Computed values

At the revPBE level, the Cd2S2SeZn (010) surface in Cm (8.0 Å thick film) shows an ionization energy of 5.77 eV.

According to PBE+D3(BJ), S2Se4Sn3 in Cm has a mean electron effective mass of 0.29 m_e.

According to DFT-PBE, TiAl3-type Pt3V has a volume of 15.0 Å³/atom. Experimentally, Pt3V (I4/mmm) has a volume of 14.36 Å³/atom (diffraction).

According to DFT-PBEsol, BaMn2Sb2 (barium manganese antimonide) in I4/mmm (remark: not the ground state) has a formation energy of -0.24 eV/atom.

At the rVV10 level, the rock-salt aluminum nitride (001) surface (10.1 Å thick film) shows an ionization energy of 4.91 eV. As measured, AlN (P63mc) has an ionisation energy of 9.5 eV (air-exposed epitaxial film, unchanged after sputter and anneal, synchrotron ARUPS).

According to DFT-PBEsol, the Cd3S2Se (010) surface in Imm2 (18.8 Å thick film) has an electron affinity of 4.71 eV.

According to MACE-MPA-0 (machine-learned potential), an indium-for-aluminum substitution (next to 1 N) in Al3GaN3P in P3m1 (1/12 substitution) has a substitution energy of 2.15 eV.

At the PBE+D3(BJ) level, an atomically thin sheet of ordered W0.5Mo0.5Te2 in Pmn2_1 (3-layer-thick film) shows a density of states within about 0.2 eV of the Fermi level of 0.258 states/eV per atom.

According to HSE06+D3(BJ), ordered Sb2Se1.5Te1.5 in P1 has a calculated band gap of 0.37 eV. Measurements on Sb2Se1.5Te1.5 (alloy) find an optical gap of 0.09 eV (optical properties).

At the DFT-PBE level, ScAlO3 (scandium aluminate) in C2/m (remark: doubtful: it includes the strain energy of another functional's geometry) shows a formation energy of -3.23 eV/atom.

At the DFT-PBEsol level, a neutral vacancy on the silicon sublattice (site 2 of 2) in ordered Pt2Ge0.25Si0.75 in C2/m (24-site supercell, all Δμ = 0 relative to the elemental phases) shows a formation energy of 3.19 eV.

According to DFT (LDA), GeSiN2O in Cc (remark: doubtful: it includes the strain energy of another functional's geometry) has a formation energy of -1.41 eV/atom.